formula	space group	system	experiment	functional	remark	result
KMnAs	P4/nmm	-	-	DFT (PBEsol)	-	calculated lowest direct bandgap 0.403 eV
Li₂AgBi	F4̄3m	-	-	WC	doubtful	density of states N(E) averaged over approximately E_F ± 0.2 eV 0.071 states/eV per atom
Sr₃AsCl₃	Pm3̄m	-	-	HSE03	-	calculated lowest direct bandgap 2.130 eV
Mn₂Co₅Ni	P4/mmm	-	-	DFT (PBEsol)	doubtful	atomic volume 10 A^3/atom
PtCoGe₂	Pmc2₁	-	-	SevenNet-l3i5 (machine-learned potential)	-	G_VRH 37.81 GPa; Young's modulus (Voigt–Reuss–Hill average) 104.2 GPa
rutile SnO2	P42/mnm	+0.75% biaxial strain in the (110) plane	-	DFT-LDA	-	hole effective mass (harmonic mean over directions) 1.393 m_0; strain energy per atom 2.193 meV/atom; average of the two in-plane principal stresses (tension taken as positive) 3.767 GPa
ordered Al₀.₅InGa₀.₅O₃	R3	-	-	DFT (PBE)	without LO-TO splitting	maximum zone-center phonon frequency (no LO-TO splitting) 625 cm-1
ferrous orthosilicate spinel	-	-	formation enthalpy -1472 kJ/mol, or -2.179 eV/atom (298.15 K)	AM05	doubtful: it includes the strain energy of another functional's geometry	ΔE_f -1.7 eV atom⁻¹
Sn₂PbZrO₆	Fm3̄m	-	-	HSE06@PBE	-	calculated lowest direct bandgap 2.857 eV
gallium	I4̄3d	-	Ga (Cmcm): volume 18.68 Å³/atom (257 K, diffraction)	PET-OMat-S (machine-learned potential)	-	atomic volume 19 A^3/atom
lanthanum yttrium sulfide	P3m1	-	-	DFT (PBE)	-	atomic volume 25 A^3/atom
Sc₂AlP₃	P6̄m2	at 7.5 GPa	-	DFT (PBEsol)	-	density of states N(E) averaged over approximately E_F ± 0.2 eV 0.195 states/eV per atom
CsGd₂CuS₄	Cmcm	-	-	PBE+U	-	length of lattice vector a 4.055 Å; unit-cell edge length b 14.23 Å; cell parameter along the c axis 13.99 Å
InAl₂PAs₂	Imm2	+2.4% biaxial strain in the (010) plane, other dimensions held	-	DFT (PBE)	without LO-TO splitting	maximum zone-center phonon frequency (no LO-TO splitting) 392 cm-1
ordered Al₀.₇₅In₀.₂₅P	P4̄3m	+1% biaxial strain in the (001) plane, other dimensions held	-	SevenNet-l3i5 (machine-learned potential)	-	strain energy per atom 2.253 meV/atom; average of the two in-plane principal stresses (tension taken as positive) 1.593 GPa
Ag₃Cu₃N₂	P4̄m2	-	-	DFT-LDA	-	average electron effective mass 0.62 m_0